compound, space group, theory, result, experiment
C8H5NO8U, C2/c, r2SCAN+rVV10, number of 5f electrons per uranium atom in filled states 2.6; band center ε_5f − E_VBM of occupied U states -1.66 eV; number of 2p electrons per carbon atom in filled states 2.4; band center ε_2p − E_VBM of occupied C states -5.24 eV; number of 2p electrons per oxygen atom in filled states 4.5; band center ε_2p − E_VBM of occupied O states -2.80 eV, -
Na4InSbO6, C2, DFT-r2SCAN, second-order elastic constant C46 -3.7 GPa, -
Sc2Mo4Si5, Ibam, DFT-r2SCAN, closest Si–Si contact distance 2.41 Å; shortest Mo–Si distance 2.45 Å; closest Mo–Mo contact distance 2.56 Å; shortest Sc–Si distance 2.71 Å, -
Mg3Mn2O8, Cmce, r2SCAN+U, average QTAIM charge of Mg 1.76 e; average QTAIM charge of Mn 2.03 e; average QTAIM charge of O -1.17 e, -
C4H9NO4S, Pc, r2SCAN+rVV10, volume per atom 9.2 Å3/atom, "volume 9.66 Å³/atom (133 K, diffraction)"
V2MoO8, Cm, DFT-HSE06, theoretical minimum direct band gap 2.65 eV; theoretical fundamental gap including spin–orbit effects 2.29 eV, -
Zr3Ti2Sb3, P6_3/mcm, DFT-r2SCAN, largest local spin moment inside an integration sphere 0.40 μB; average spin splitting in the highest 1 eV of occupied states 0.025 eV; average spin splitting in the lowest 1 eV of unoccupied states 0.029 eV; maximum spin polarisation of the current 0.0 %; energy difference E_non-AM − EAM between the most stable non-altermagnetic and altermagnetic orders 1.4 meV per magnetic atom, -
Rb2P3, Fmmm, r2SCAN+rVV10, ⟨V_Bader⟩(Rb) 29.4 Å^3; ⟨V_Bader⟩(P) 31.9 Å^3, -
LiNbCoAl, F-43m, DFT-r2SCAN, shortest Li–Al distance 2.56 Å; shortest Li–Nb distance 2.56 Å; shortest Nb–Co distance 2.56 Å, -
RhAu2Sn4, C2/m, DFT-r2SCAN, theoretical energy band gap 0.00 eV, -
RuAl6, Cmcm, DFT-r2SCAN, ρλ product along the least favorable axis 66.0 ×10⁻¹⁶ Ω m², -
Nb5As3, Pnma, DFT-r2SCAN, number of 4d electrons per niobium atom in filled states 4.4; DOS-weighted average of E − EF over occupied Nb 4d states -2.86 eV; number of 4s electrons per arsenic atom in filled states 1.4; DOS-weighted average of E − EF over occupied As 4s states -12.58 eV; number of 4p electrons per arsenic atom in filled states 3.5; DOS-weighted average of E − EF over occupied As 4p states -4.84 eV, -
YIr3B4, P63/m, DFT-r2SCAN, number of 4d electrons per yttrium atom in filled states 2.2; DOS-weighted average of E − EF over occupied Y 4d states -4.49 eV; number of 5d electrons per iridium atom in filled states 7.8; DOS-weighted average of E − EF over occupied Ir 5d states -4.04 eV; number of 2p electrons per boron atom in filled states 2.4; DOS-weighted average of E − EF over occupied B 2p states -5.11 eV, -
Ba2NpN3, Cmme, DFT-r2SCAN, shortest Np–N distance 1.96 Å; shortest Ba–N distance 2.83 Å, -
TaNi2Au, I-4m2, DFT-r2SCAN, μ_0M_s 0.056 T; Fermi-level spin polarization 31 %, -
BaCe(AsO4)2, P-3, DFT-r2SCAN, electric field gradient Vzz at As -7.61 ×10²¹ V/m²; EFG asymmetry parameter η at the As site 0.00; As NQCC (absolute value) 57.3 MHz; highest pure quadrupole resonance frequency of arsenic 28.6 MHz, -